Task: estimate the r²SCAN result for ScZr2Bi [P42/mmc] (remark: the magnetic order is undecided).
Answer: largest atomic moment 0.10 μB, magnetisation 0.01 T, size of the spin polarisation at Fermi level 3 % and lead of parallel spins over the best other order 0.0 meV per magnetic atom

Task: estimate the r²SCAN result for NbNi5Cu2 [I4/mmm].
Answer: largest atomic moment 0.49 μB, magnetisation 0.10 T, size of the spin polarisation at Fermi level 33 % and lead of parallel spins over the best other order 5 meV per magnetic atom

Q: What does r²SCAN give for Ag6RhF12 [R-3] (remark: the magnetic order is undecided)?
A: The largest atomic moment is 0.27 μB, the magnetisation is 0.13 T, the size of the spin polarisation at Fermi level is 100 % and the lead of parallel spins over the best other order is 3 meV per magnetic atom.

Q: What does r²SCAN give for Ca2NiGaO5 [Ima2]?
A: The largest atomic moment is 1.01 μB, the magnetisation is 0.11 T, the size of the spin polarisation at Fermi level is 100 % and the lead of parallel spins over the best other order is 17 meV per magnetic atom.

Measurements on Sr3NiIrO6 (R-3c) find an ordered moment of 1.5 μB (rhombohedral chain structure (K4CdCl6-type), for Ni, 2 K, neutron powder diffraction).
Q: What does r²SCAN give for Sr3NiIrO6 [R-3c] (remark: the magnetic order is undecided)?
A: The largest atomic moment is 1.62 μB and the magnetisation is 0.00 T.

Q: What does r2SCAN+U give for Fe2B2O5 [P-1]?
A: The largest atomic moment is 3.43 μB, the magnetisation is 0.00 T and the lead of parallel spins over the best other order is -4 meV per magnetic atom.

Q: What does r²SCAN give for InCr3Re2Se8 [R-3m]?
A: The largest atomic moment is 3.35 μB, the magnetisation is 0.00 T and the lead of parallel spins over the best other order is -38 meV per magnetic atom.

Q: What does r2SCAN+rVV10 give for SrGdBi [I4/mmm]?
A: The largest atomic moment is 7.65 μB, the magnetisation is 0.92 T, the size of the spin polarisation at Fermi level is 40 % and the lead of parallel spins over the best other order is 7 meV per magnetic atom.

Task: estimate the r²SCAN result for EuIrZn2 [Cmcm].
Answer: largest atomic moment 6.68 μB, magnetisation 0.00 T, size of the spin polarisation at Fermi level 0.00 % and lead of parallel spins over the best other order -10 meV per magnetic atom

Q: What does r²SCAN give for ScTi [P-6m2]?
A: The largest atomic moment is 0.86 μB, the magnetisation is 0.00 T, the size of the spin polarisation at Fermi level is 0.00 % and the lead of parallel spins over the best other order is -23 meV per magnetic atom.

Q: What does r²SCAN give for PrVGe3 [P63/mmc] (remark: 4f moments left out)?
A: The largest atomic moment is 1.55 μB, the magnetisation is 0.00 T, the size of the spin polarisation at Fermi level is 0.00 % and the lead of parallel spins over the best other order is -141 meV per magnetic atom.

When VFe (CuZn type, Pm-3m) is measured, the saturation moment per atom is 0.49 μB (0 K, ordered state). When VFe (Pm-3m) is measured, the ordered moment is 0.9 μB (for Fe, ordered alloy, sublattice average, slight atomic disorder, neutron diffraction).
Q: What does r²SCAN give for VFe [Fd-3m]?
A: The largest atomic moment is 2.23 μB, the magnetisation is 0.14 T and the size of the spin polarisation at Fermi level is 28 %.

Task: estimate the r²SCAN result for Cs6VF12 [R-3] (remark: the magnetic order is undecided).
Answer: largest atomic moment 0.15 μB, magnetisation 0.02 T, size of the spin polarisation at Fermi level 100 % and lead of parallel spins over the best other order 0.0 meV per magnetic atom

Task: estimate the r²SCAN result for NiRh2 [Pnma].
Answer: largest atomic moment 0.96 μB, magnetisation 0.66 T, size of the spin polarisation at Fermi level 4 % and lead of parallel spins over the best other order 30 meV per magnetic atom

Q: What does r2SCAN+rVV10 give for CoTi6N4 [Cmcm] (remark: the magnetic order is undecided)?
A: The largest atomic moment is 0.69 μB, the magnetisation is 0.06 T, the size of the spin polarisation at Fermi level is 5 % and the lead of parallel spins over the best other order is 1 meV per magnetic atom.

Task: estimate the r²SCAN result for GdRuSb2 [P4/nmm].
Answer: largest atomic moment 7.07 μB, magnetisation 0.00 T, size of the spin polarisation at Fermi level 0.00 % and lead of parallel spins over the best other order -5 meV per magnetic atom